DFT results

## C14H10Br2 [P21/c]
HSE06+D3 results
volume: 11.5 Å³ per atom
observed: volume = 11.83 Å³/atom (293 K, diffraction)

## trigonal HfTaTe6Zr [P3m1, #156]
r²SCAN+D3(BJ) results
volume: 29.4 Å³ per atom

## VAu4 [C2/m]
HSE06 results
volume: 17.2 Å³ per atom

## Nb3V [Cmcm], -3% uniaxial strain along [001]
BEEF-vdW results
volume: 16.9 Å³ per atom

## tetragonal Ba2FeO6Ru [P4/mmm, #123], ordered, space group P4/mmm, 33% unlike pairs
PET-OMat-S (machine-learned potential) results
volume: 13.3 Å³ per atom

## FeNiSi [P63/mmc]
r²SCAN results
remark: doubtful
volume: 11.2 Å³ per atom

## monoclinic ordered ScSbSe1.5Te1.5 [Pm, #6], pressurized to 4 GPa
SevenNet-l3i5 (machine-learned potential) results
volume: 26.5 Å³ per atom

## Ga2SbP3 [P3m1]
PBEsol results
volume: 22.6 Å³ per atom

## orthorhombic AsBiMoTa [Imm2, #44]
r²SCAN results
volume: 21.6 Å³ per atom

## orthorhombic AgW2 [Fmmm, #69]
PET-OMAD-S (machine-learned potential) results
volume: 16.0 Å³ per atom

## beta-NiZn [Pm-3m, #221]
HISS results
volume: 11.6 Å³ per atom
observed: volume = 12.30 Å³/atom (diffraction)

## tetragonal Al3Nb4 [I4/mmm, #139]
PBEsol results
volume: 17.0 Å³ per atom

## ZnRhSi2 [Pmmn]
PBEsol results
volume: 14.3 Å³ per atom

## ScZr5Co6 [Immm], spins ferromagnetic
PBEsol results
volume: 15.3 Å³ per atom

## tetragonal Fe2MnNb3 [P4/mmm, #123]
PBEsol results
volume: 13.9 Å³ per atom

## Ni3Si [Pm-3m], -1% biaxial strain in the (110) plane
MS2 results
volume: 10.1 Å³ per atom

## monoclinic C6H11Cl3O2 [P21/c, #14], pressurized to 2 GPa
r²SCAN+D3(BJ) results
volume: 8.9 Å³ per atom
observed: C6H11Cl3O2 (P21/c) at ambient pressure: volume = 10.45 Å³/atom (223 K, diffraction)

## tetragonal PbTa3 [I-42m, #121], (110) plane strained biaxially by -4.5%
HISS results
volume: 19.1 Å³ per atom

## orthorhombic Cu2O5Sr2 [Pbam, #55], -1% [001] uniaxial strain
PBEsol results
volume: 12.1 Å³ per atom

## TaW2SnS8 [P3m1]
rev-vdW-DF2 results
volume: 19.3 Å³ per atom

## LuCr2AlO6 [R3]
r²SCAN+rVV10 results
volume: 10.2 Å³ per atom

## trigonal CoNiPt [P3m1, #156]
LDA results
volume: 12.0 Å³ per atom

## triclinic CdCu2GeSe2Te2 [P1, #1], ordered, space group P1, 50% unlike pairs
r²SCAN results
volume: 26.1 Å³ per atom

## orthorhombic Al3CuNiPt [Pmm2, #25], pressurized to 7.5 GPa
AM05 results
volume: 15.1 Å³ per atom